Calculated properties

compound; space group; case; experimental value; theory; result
monoclinic NaMn2FeO6; Cm, No. 8; -; -; DFT-PBE; volume 11.1 Å³/atom
orthorhombic AlSbTe; Cmc21, No. 36; -; -; r2SCANh; volume 35.4 Å³/atom
NaNi3O6; Cm; -; -; DFT (r2SCAN); volume 11.5 Å³/atom
tetragonal Cr2FeCoAs2; I-42d, No. 122; -; -; DFT (r2SCAN); energy of formation -0.09 eV/atom
orthorhombic EuCd2; Imma, No. 74; -; -; DFT (r2SCAN); "density 7.62 g/cm³; energy above competing phases -44 meV/atom; cohesive energy 1.82 eV/atom; states at Fermi level 0.73 per eV per atom"
monoclinic Sb2O3; P21, No. 4; -; Sb2O3 (orthorhombic beta (valentinite), Pccn): bulk modulus = 40 GPa (powder, 300 K, synchrotron XRD in diamond anvil cell); r2SCAN+rVV10; bulk modulus 29 GPa
monoclinic NbON; P21/c, No. 14; -; -; hybrid DFT (HSE06); energy of formation -1.78 eV/atom
eta-phase (Nb3Ni2Si); -; compare: mixture; -; LDA against the same mixture; energy in LDA above the mixture of its competing phases 48 meV per atom
ZrGeO4; I41/a; -; -; evGW0 from r2SCAN; least direct gap by evGW0 6.77 eV
tetragonal Tl2AgCuTe4; I-4, No. 82; -; -; DFT (r2SCAN); energy of formation -0.17 eV/atom
monoclinic SrPbSiO3(SeO3); Cm, No. 8; -; -; DFT (r2SCAN); "density 5.44 g/cm³; energy above competing phases 28 meV/atom; cohesive energy 5.07 eV/atom"
hexagonal LiZnN; P63/mmc, No. 194; -; LiZnN (F-43m): volume = 9.67 Å³/atom (diffraction); DFT (r2SCAN); volume 10.9 Å³/atom
monoclinic LiAgPbO3; C2/m, No. 12; -; -; hybrid DFT (HSE06); computed band gap 1.20 eV
monoclinic Rb3CaMgSbO6; C2, No. 5; -; -; DFT (r2SCAN); net moment 0.00 μB/atom
Fe3Rh; Pm-3m; -; Fe0.75Rh0.25 (alloy): saturation moment per atom = 2.39 μB (0 K); DFT (r2SCAN); net moment 2.48 μB/atom
tetragonal TiNb4; I4/m, No. 87; -; -; DFT (r2SCAN); net moment 0.24 μB/atom
orthorhombic AgPbAuTeSe; Cmc21, No. 36; -; -; r2SCAN+rVV10; "density 8.92 g/cm³; energy above competing phases 122 meV/atom; cohesive energy 3.25 eV/atom; states at Fermi level 0.02 per eV per atom"
trigonal Li3Zr6Cl11; P-3m1, No. 164; -; -; DFT (r2SCAN); net moment 0.00 μB/atom
orthorhombic CrSbO3; Pnma, No. 62; -; -; DFT (r2SCAN); energy of formation -1.72 eV/atom
trigonal Eu2PH2; P-3m1, No. 164; -; -; r2SCAN+U; "energy of the trivalent state above the divalent one -0.09 eV per ion; shrinkage in volume from the divalent to the trivalent state 15.0 %"
LuReOsSi2; I-4m2; -; -; DFT (r2SCAN); "density 12.20 g/cm³; cohesive energy 6.38 eV/atom; states at Fermi level 0.64 per eV per atom"
cubic BaBeSiO4; F-43m, No. 216; -; -; hybrid DFT (HSE06); computed band gap 5.62 eV
Cu3PS4; Pmn21; -; -; DFT (r2SCAN); "energy given off on taking up O2 4.91 eV per molecule; mass that the first step takes up as O2 12.6 %"
monoclinic Na6Fe4O9; C2, No. 5; -; -; DFT (r2SCAN); volume 12.9 Å³/atom